ScVB4 in P6/mmm by DFT (PBEsol) → cell volume per atom 9 Å^3/atom
Dy2HfO5 in Cmcm by DFT (r2SCAN) (remark: 4f moments left out) → net magnetic moment μ 0.0 μB/atom
B2 ScCu by DFT (r2SCAN) → cell volume per atom 17 Å^3/atom [observed: volume = 17.26 Å³/atom (diffraction)]
CaTi2N3 in P-3m1 by DFT (r2SCAN) → cell volume per atom 11 Å^3/atom
Cd4SiSe6 in Cc by hybrid DFT (HSE06) → cell volume per atom 27 Å^3/atom [observed: volume = 25.83 Å³/atom (diffraction)]
defect chalcopyrite HgAl2Se4 by r2SCAN+rVV10 → theoretical density 5.30 g cm⁻³, E_hull (compound itself excluded from the hull) -30 meV per atom, cohesion energy 3.53 eV per atom [observed: HgAl2Se4 (spinel, Fd-3m): density = 6.06 g/cm³ (metastable high-pressure phase, X-ray density)]
Tl2Cu2GeSe4 in Ibam by r2SCAN+rVV10 → heat of formation -0.3 eV per atom
RbBa7Sr8O16 in C2/m by r2SCAN0 → cell volume per atom 19 Å^3/atom